As measured, BaSi2 (Pnma) has a smallest direct gap of 1.39 eV (film, 500 nm, 295 K, direct absorption edge from photocurrent spectrum). Calculations on orthorhombic BaSi2 with HSE yield a computed least direct gap of 1.41 eV.
With HSE, we obtain for the lead zirconium fluoride PbZrF8 (I-4m2, #119) a computed least direct gap of 4.49 eV.
With r2SCANh, we obtain for the cadmium tantalum nitride Cd2TaN3 (Cmc21, #36) a computed least direct gap of 2.88 eV, a computed band gap with spin-orbit coupling of 2.18 eV, a density of 8.10 g/cm³ and an energy above competing phases of 133 meV/atom.
Calculations on the iron molybdenum oxide FeMoO3 (C2/m, #12) with r2SCANh yield a computed least direct gap of 1.06 eV and a density of 5.88 g/cm³.
With r²SCAN, we obtain for Ca2SiO4 (Cm, #8) a computed least direct gap of 4.98 eV.
Calculations on Zr7O8N4 (P1, #1) with HSE yield a computed least direct gap of 4.24 eV, a density of 5.93 g/cm³ and an energy above competing phases of 31 meV/atom.
In experiments on Sc2Se3 (Fddd), the band gap is 2.13 eV. With HSE, we obtain for the scandium selenide Sc2Se3 (Fddd, #70) a computed least direct gap of 1.47 eV.
Measurements on Ca2Si (Pnma) find a band gap of 0.9 eV (298 K). With HSE, we obtain for antifluorite Ca2Si a computed least direct gap of 1.06 eV.